Computed values

## tetragonal Cl$_{2}$CrO$_{2}$Sr$_{2}$ in I4/mmm
r²SCAN+rVV10 results
remark: not the ground state
magnetic moment per atom: 0.57 Bohr magnetons per atom

## Fe$_{2}$ErSi$_{2}$ in I4/mmm, no. 139, biaxially strained by +1% in the (001) plane
MS-B86bl results
magnetic moment per atom: 0.80 Bohr magnetons per atom

## monoclinic Cl$_{6}$Pb$_{2}$V in C2/m
r2SCAN meta-GGA results
magnetic moment per atom: 0.33 Bohr magnetons per atom

## trigonal Fe$_{2}$O$_{6}$Sr in P-31m
TPSS results
remark: not the ground state
magnetic moment per atom: 0.67 Bohr magnetons per atom

## Ta2VCu in P42/mmc
r2SCAN meta-GGA results
magnetic moment per atom: 0.33 Bohr magnetons per atom

## tetragonal Li$_{3}$O$_{4}$U in I4/mmm, under uniaxial strain of +3% in the [100] direction
HISS results
magnetic moment per atom: 0.12 Bohr magnetons per atom

## triclinic F$_{6}$MnSn in P-1
vdW-DF2 results
magnetic moment per atom: 0.00 Bohr magnetons per atom

## cubic AlMn in Pm-3m, biaxial ε$_{∥}$ = -1.6%, (110) plane
DFT-LDA results
magnetic moment per atom: 0.89 Bohr magnetons per atom

## FePtNi in I4mm, +2.4% biaxial strain in the (110) plane
SCAN results
magnetic moment per atom: 1.39 Bohr magnetons per atom

## trigonal F$_{6}$InSbV in P3, biaxial ε$_{∥}$ = -1%, (0001) plane
SCAN+rVV10 results
magnetic moment per atom: 0.33 Bohr magnetons per atom

## CuBi2CrO6 in C2/m
HISS results
magnetic moment per atom: 0.30 Bohr magnetons per atom

## cubic AgAuNi$_{2}$ in Fm-3m, in the unit cell of Ni$_{2}$AuSn
r2SCAN meta-GGA results
magnetic moment per atom: 0.22 Bohr magnetons per atom

## hexagonal GeNiY in P6$_{3}$/mmc, in the unit cell of YNiSi
DFT-LDA results
magnetic moment per atom: 0.00 Bohr magnetons per atom

## ErMnIr$_4$ in No. 216
HSE06 hybrid DFT results
remark: not the ground state
magnetic moment per atom: 1.33 Bohr magnetons per atom

## orthorhombic Co$_{2}$NbNi$_{2}$Rh in Imm2
r2SCAN meta-GGA results
magnetic moment per atom: 0.73 Bohr magnetons per atom

## Ni5Ag in P4/mmm, on the lattice of Ni5Cu
optB88-vdW results
magnetic moment per atom: 0.44 Bohr magnetons per atom

## L10 CoPt in P4/mmm
v2-sregTM results
magnetic moment per atom: 1.13 Bohr magnetons per atom
experiment: net moment 1.2 μB/atom

## tetragonal Ag$_{2}$CdTe$_{4}$V in I-42m, under uniaxial strain of -0.5% in the [001] direction
r2SCAN meta-GGA results
magnetic moment per atom: 0.13 Bohr magnetons per atom

## orthorhombic Au$_{2}$CoCuSn$_{2}$ in Immm, under uniaxial strain of -0.75% in the [100] direction
HSE06 hybrid DFT results
remark: not the ground state
magnetic moment per atom: 0.32 Bohr magnetons per atom

## tetragonal CaCoGe$_{2}$Mn in I-4m2
mBEEF results
remark: doubtful: the run may have ended in a false, metastable or unconverged electronic or spin state
magnetic moment per atom: 0.90 Bohr magnetons per atom

## NiWF6 in R-3
DFT-LDA results
magnetic moment per atom: 0.00 Bohr magnetons per atom

## tetragonal Ir$_{3}$Mn in P4/mmm
HSE06 hybrid DFT results
remark: not the ground state
magnetic moment per atom: 0.00 Bohr magnetons per atom

## orthorhombic AlCo$_{4}$GeIn$_{2}$ in Pmmm, biaxial ε$_{∥}$ = +4.5%, (001) plane
r²SCAN+rVV10 results
magnetic moment per atom: 0.38 Bohr magnetons per atom

## orthorhombic Mn$_{2}$Se$_{4}$Sn in Cmmm, in the unit cell of Mn$_{2}$SnS$_{4}$
r2SCAN meta-GGA results
magnetic moment per atom: 0.00 Bohr magnetons per atom